First-principles data

[PET-OMAD-S (machine-learned potential)] RhCu5Al2 in R-3m: volume = 12 Å^3/atom
[PBE] NaCrO2 in No. 12: volume = 10 Å^3/atom
[SevenNet-l3i5 (machine-learned potential)] layered hexagonal AlN, ε_biax = +0.75% in the (10-10) plane: volume = 10 Å^3/atom [measured: unstrained AlN (P63mc): volume 10.43 Å³/atom (diffraction)]
[PBE] FeCoB2 in No. 119, ε_biax = -2.25% in the (001) plane: volume = 8 Å^3/atom
[PBEsol] CaHfAs2 in No. 166, ε_biax = -0.5% in the (0001) plane: volume = 22 Å^3/atom
[SevenNet-l3i5 (machine-learned potential)] Si4GeC3 in P-43m: volume = 13 Å^3/atom
[PBEsol] GeScSbSe4 in I-4m2: volume = 24 Å^3/atom
[SevenNet-0 (machine-learned potential)] SnGeSi6 in R3m, +3.6% biaxial strain in the (0001) plane: volume = 23 Å^3/atom
[EAM (force field)] Pt2NiCu3 in Cm: volume = 12 Å^3/atom
[PBEsol] YCoAgB2 in No. 119: volume = 12 Å^3/atom
[MACE-MPA-0 (machine-learned potential)] SnSi11 in No. 8, pressurized to 6 GPa: volume = 21 Å^3/atom
[PET-OMAD-S (machine-learned potential)] A15 Mo3Ge: volume = 15 Å^3/atom
[PBEsol] Fe2Ni in No. 164: volume = 11 Å^3/atom
[PBE] rutile VO2: volume = 10 Å^3/atom [measured: volume 9.77 Å³/atom (diffraction)]
[r2SCAN] HfZrSi2O8 in No. 6: volume = 11 Å^3/atom
[PBE] half-Heusler MnPdSb, AFM, alternating (111) planes: volume = 20 Å^3/atom [measured: MnPdSb (F-43m): volume 20.16 Å³/atom (diffraction)]
[PET-MAD-S 1.6 (machine-learned potential)] AgI in No. 63: volume = 28 Å^3/atom [measured: AgI (P6mm): volume 34.45 Å³/atom (diffraction)]
[PBE+D3(BJ)] LiSbCl2I2 in P3m1, at 3 GPa: volume = 26 Å^3/atom
[GFN1-xTB (tight binding)] Bi6TeSe5 in P3m1: volume = 27 Å^3/atom
[PBEsol] dhcp Al in No. 194: volume = 16 Å^3/atom [measured: Al (Fm-3m): volume 16.41 Å³/atom (diffraction)]
[SevenNet-0 (machine-learned potential)] In3PSb2 in No. 119: volume = 33 Å^3/atom
[PET-OMat-S (machine-learned potential)] La3FeAl2O9 in No. 123, uniaxial strain ∥ [001]: -1%: volume = 11 Å^3/atom
[PBEsol] α-quartz SiO2, uniaxial strain ∥ [0001]: +2.25%: volume = 13 Å^3/atom [measured: unstrained SiO2 (P3121): volume 12.58 Å³/atom (diffraction)]
[GFN1-xTB (tight binding)] YGa3O6 in No. 146: volume = 10 Å^3/atom